Computed values

* LaCe2Sn3Bi6 (C2/m), [010] axis strained uniaxially by +3%: DFT-r2SCAN calculated energy gap 0.0 eV
* CeAuGe (P63mc), -2.4% biaxial strain in the (11-20) plane: DFT-r2SCAN degree of spin polarisation around E_F 96.75 %, maximum local spin moment 0.746 μB [measured: unstrained CeAuGe (P63mc): ordered moment 1.1 μB (for Ce, neutron powder diffraction)]
* Hf2PtS6 (P-3m1): DFT (LDA) m_h* (harmonic average over directions) 0.956 m_e
* YIn3N4 (Pm-3m): DFT-PBEsol incompressibility 171 GPa
* CSe2 (Cmce): HSE06+BSE lowest direct exciton binding energy 1.344 eV
* CoRu2Sb (Fm-3m): DFT-r2SCAN minimum optical phonon frequency ω_min at the Γ point (imaginary modes negative) 184.8 1/cm
* LaLuAl2O6 (P-3m1): DFT-PBEsol formation energy from the elements -3.2 eV atom⁻¹
* Sr3Sb2P (P-62m), on the lattice of Ba3Sb2P: DFT-HSE06 calculated smallest direct gap 1.216 eV
* Rb2TlAs (Amm2): DFT-r2SCAN (remark: doubtful) CBM effective mass 0.88 m_e
* BaSrIrMg (R3m), (0001)-plane biaxial strain: -1.2%: DFT-r2SCAN unit-cell parameter a 4.494 Å, c 25.30 Å, crystal density 4.969 g/cc, ⟨d_NN⟩ 2.954 Å, minimum first-shell coordination distance d_min of Ba 3.359 Å, d_max from Ba to its first coordination shell 3.389 Å
* kyanite (Al2SiO5) (P-1), +2% biaxial strain in the (001) plane: DFT-PBEsol (remark: doubtful: a label or description may not fit the structure that was computed) CBM effective mass 0.40 m_e
* Cs2Rb2TeSe (C2/c), Imm2 order: DFT-r2SCAN relative energy E_rel (reference: Imma ordering) 0.000 meV per atom
* LiN3 (R-3m), +1.12% shear, axes [0001] and [1-100]: DFT-HSE06 calculated energy gap 4.8 eV
* SrCaIr3Rh (R-3m), ordered R-3m structure with 75% unlike-atom pairs: PET-OMat-S (machine-learned potential) incompressibility 142 GPa
* Pt4Ag3Sn (I4/mmm): DFT-r2SCAN (remark: doubtful: the k-mesh, or the interpolation on it, may be too coarse) density of states within about 0.2 eV of the Fermi energy 0.328 states/eV per atom
* Ta4RuCo7 (P2/m), (001)-plane biaxial strain: +1.2%: GAM calculated energy gap 0.0 eV
* C14H10 (P21), at 2 GPa: N12-SX calculated smallest direct gap 3.441 eV
* ordered KSbS0.5Se1.5 (P1), pressurized to 2 GPa: DFT-PBEsol volume per atom 28 Å^3/atom
* Pt5CdSi (P4/mmm): SG4 minimum optical phonon frequency ω_min at the Γ point (imaginary modes negative) 62.47 1/cm
* Mn2CoSi (F-43m): SOGGA density of states within about 0.2 eV of the Fermi energy 0.768 states/eV per atom, ⟨v_F⟩ 1.378 10⁵ m/s, degree of spin polarisation around E_F 97.40 %, maximum local spin moment 2.483 μB
* Pd2CuIn (P4/mmm): DFT-r2SCAN density of states within about 0.2 eV of the Fermi energy 0.214 states/eV per atom, ⟨v_F⟩ 6.696 10⁵ m/s, shear modulus (VRH average) 57.04 GPa, isotropic Young's modulus in the Voigt–Reuss–Hill (VRH) scheme 152.2 GPa, elastic constant C11 206.4 GPa, elastic constant C12 118.1 GPa
* MgRuIn (Amm2), -2.4% biaxial strain in the (001) plane: OFR2 (remark: doubtful: the average over energy may be far from the value at the Fermi level itself, and can even change the other way) density of states within about 0.2 eV of the Fermi energy 0.424 states/eV per atom
* Fe2Co (P-3m1), +2.4% (0001) biaxial strain, out-of-plane dimension fixed: DFT-r2SCAN calculated energy gap 0.0 eV
* C4H6N4O4 (R-3): r2SCAN+D3(BJ) minimum optical phonon frequency ω_min at the Γ point (imaginary modes negative) 45.10 1/cm
* Sr2CoGe (R3m), constrained to the Sr2IrGe lattice: DFT-PBEsol (remark: doubtful: differences from other cells or methods may come from unequal k-meshes, smearings or other settings) shear modulus (VRH average) 10.79 GPa, isotropic Young's modulus in the Voigt–Reuss–Hill (VRH) scheme 27.06 GPa, elastic constant C11 58.74 GPa, elastic constant C12 16.44 GPa, elastic constant C13 3.14 GPa, elastic constant C33 23.55 GPa
* InS (P63/mmc), pressurized to 4 GPa: r2SCAN+D3(BJ) volume per atom 24 Å^3/atom [measured: InS (Pnnm) at ambient pressure: volume 23.29 Å³/atom (diffraction)]
* CdZnTe2 (Pna21), -3.6% uniaxial strain along [001], other dimensions held: DFT-r2SCAN ⟨d_NN⟩ 2.658 Å, minimum first-shell coordination distance d_min of Cd 2.797 Å, d_max from Cd to its first coordination shell 2.812 Å
* β-SnS (Cmcm), (010)-plane biaxial strain: +1%: DFT-HSE06 CBM effective mass 0.23 m_e [measured: unstrained SnS (Pnma): electron mass 0.45 m_e (density-of-states, approximate)]
* Pb3CdSeTe3 (Cm), pressurized to 6 GPa: DFT-HSE06 volume per atom 28 Å^3/atom
* 4H(a)-TaSe2, (0001)-plane biaxial strain: +1.5%: TASK density of states within about 0.4 eV of the Fermi energy 0.616 states/eV per atom
* CrO (P42/mmc): DFT-PBEsol (remark: doubtful) m_h* (harmonic average over directions) 6.072 m_e
* CS2 (P42/mnm), pressurized to 0.5 GPa: PBEsol+D3(BJ) volume per atom 22 Å^3/atom